Computed values

crystal; space group; system; method; remark; result; measured
InVO4; Pnc2; -; PET-OMat-S (machine-learned potential); -; "directionally averaged lattice thermal conductivity κL at 300 K 3.849 W/(m·K); isotropic average of the lattice thermal conductivity tensor at 300 K in the absence of isotopic disorder 3.852 W/(m·K)"; -
Zn₄S₃O; P6₃mc; -; PET-MAD-S 1.6 (machine-learned potential); -; "directionally averaged lattice thermal conductivity κL at 300 K 22.00 W/(m·K); phonon thermal conductivity κph in the plane normal to c at 300 K 20.60 W/(m·K); lattice thermal conductivity κL along c at 300 K 24.78 W/(m·K); isotropic average of the lattice thermal conductivity tensor at 300 K in the absence of isotopic disorder 23.52 W/(m·K)"; -
calcium magnesium nitride; P-3m1; -; PET-OMAD-S (machine-learned potential); -; "directionally averaged lattice thermal conductivity κL at 300 K 14.75 W/(m·K); phonon thermal conductivity κph in the plane normal to c at 300 K 15.78 W/(m·K); lattice thermal conductivity κL along c at 300 K 12.70 W/(m·K); isotropic average of the lattice thermal conductivity tensor at 300 K in the absence of isotopic disorder 15.16 W/(m·K)"; -
B₄AsP₃; P6₃mc; -; DFT (r2SCAN); -; "directionally averaged lattice thermal conductivity κL at 300 K 252.8 W/(m·K); phonon thermal conductivity κph in the plane normal to c at 300 K 264.0 W/(m·K); lattice thermal conductivity κL along c at 300 K 230.5 W/(m·K); isotropic average of the lattice thermal conductivity tensor at 300 K in the absence of isotopic disorder 264.8 W/(m·K)"; -
ordered Si₀.₅Sn₀.₅; Cm; -; DFT (r2SCAN); doubtful; "directionally averaged lattice thermal conductivity κL at 300 K 20.59 W/(m·K); isotropic average of the lattice thermal conductivity tensor at 300 K in the absence of isotopic disorder 22.60 W/(m·K)"; -
PtHfSi; F-43m; under 7.5 GPa; PET-MAD-S 1.6+D3(BJ) (machine-learned potential); -; "directionally averaged lattice thermal conductivity κL at 300 K 42.09 W/(m·K); isotropic average of the lattice thermal conductivity tensor at 300 K in the absence of isotopic disorder 43.95 W/(m·K)"; -
Ga₂AsBi; R3m; -; PET-OMat-S (machine-learned potential); "metallic, and in good metals electrons carry most of the heat; the lattice part leaves out scattering by electrons, so may be too high"; "directionally averaged lattice thermal conductivity κL at 300 K 5.782 W/(m·K); phonon thermal conductivity κph in the plane normal to c at 300 K 6.079 W/(m·K); lattice thermal conductivity κL along c at 300 K 5.188 W/(m·K); isotropic average of the lattice thermal conductivity tensor at 300 K in the absence of isotopic disorder 5.814 W/(m·K)"; -
Mg₆Se₅O; P31m; -; PET-OMAD-S+D3(BJ) (machine-learned potential); -; "directionally averaged lattice thermal conductivity κL at 300 K 3.906 W/(m·K); phonon thermal conductivity κph in the plane normal to c at 300 K 3.868 W/(m·K); lattice thermal conductivity κL along c at 300 K 3.983 W/(m·K); isotropic average of the lattice thermal conductivity tensor at 300 K in the absence of isotopic disorder 4.008 W/(m·K)"; -
ordered NaCl₀.₅Br₀.₅; P4/mmm; -; DFT (r2SCAN); -; "directionally averaged lattice thermal conductivity κL at 300 K 2.629 W/(m·K); phonon thermal conductivity κph in the plane normal to c at 300 K 2.866 W/(m·K); lattice thermal conductivity κL along c at 300 K 2.155 W/(m·K); isotropic average of the lattice thermal conductivity tensor at 300 K in the absence of isotopic disorder 2.643 W/(m·K)"; -
ordered Sr₀.₅Ca₀.₅F₂; P4/mmm; m/n superlattice, m = 1, n = 1; PET-OMAD-S (machine-learned potential); -; "directionally averaged lattice thermal conductivity κL at 300 K 4.657 W/(m·K); phonon thermal conductivity κph in the plane normal to c at 300 K 5.066 W/(m·K); lattice thermal conductivity κL along c at 300 K 3.839 W/(m·K); isotropic average of the lattice thermal conductivity tensor at 300 K in the absence of isotopic disorder 4.664 W/(m·K)"; Sr0.5Ca0.5F2 (alloy, Fm-3m): thermal conductivity = 3.38 W/(m K) (295 K)
ilmenite-type magnesium metasilicate; -; -; PET-OMAD-S (machine-learned potential); -; "directionally averaged lattice thermal conductivity κL at 300 K 21.91 W/(m·K); phonon thermal conductivity κph in the plane normal to c at 300 K 24.02 W/(m·K); lattice thermal conductivity κL along c at 300 K 17.69 W/(m·K); isotropic average of the lattice thermal conductivity tensor at 300 K in the absence of isotopic disorder 22.31 W/(m·K)"; MgSiO3 (enstatite, Pbca): thermal conductivity = 4.34 W/(m K) (293 K), thermal conductivity = 4.47 W/(m K) (293 K)
ordered Sc₀.₂₅Al₀.₇₅N; Amm2; under 10 GPa; PET-MAD-S 1.6 (machine-learned potential); -; "directionally averaged lattice thermal conductivity κL at 300 K 102.5 W/(m·K); isotropic average of the lattice thermal conductivity tensor at 300 K in the absence of isotopic disorder 102.6 W/(m·K)"; -
stannite CZTS; -; [100] axis strained uniaxially by +3%; PET-OMat-S (machine-learned potential); -; "directionally averaged lattice thermal conductivity κL at 300 K 7.909 W/(m·K); phonon thermal conductivity κph in the plane normal to c at 300 K 8.466 W/(m·K); lattice thermal conductivity κL along c at 300 K 6.795 W/(m·K); isotropic average of the lattice thermal conductivity tensor at 300 K in the absence of isotopic disorder 7.993 W/(m·K)"; unstrained Cu2ZnSnS4 (I-42m): thermal conductivity = 3 W/(m K) (300 K, measured total conductivity of a poor electrical conductor)
half-Heusler BiCoZr; -; [110] axis strained uniaxially by -1%; PET-MAD-S 1.6 (machine-learned potential); -; "directionally averaged lattice thermal conductivity κL at 300 K 15.48 W/(m·K); isotropic average of the lattice thermal conductivity tensor at 300 K in the absence of isotopic disorder 15.74 W/(m·K)"; unstrained BiCoZr (F-43m): thermal conductivity = 9 W/(m K) (polycrystal, 295 K, less the electrons' part)
ZnMg₂O₃; C2/c; -; PET-OMat-S+D3(BJ) (machine-learned potential); -; "directionally averaged lattice thermal conductivity κL at 300 K 11.30 W/(m·K); isotropic average of the lattice thermal conductivity tensor at 300 K in the absence of isotopic disorder 11.55 W/(m·K)"; -
cadmium gallate spinel; -; -; PET-OMat-S (machine-learned potential); -; "directionally averaged lattice thermal conductivity κL at 300 K 9.216 W/(m·K); isotropic average of the lattice thermal conductivity tensor at 300 K in the absence of isotopic disorder 9.317 W/(m·K)"; -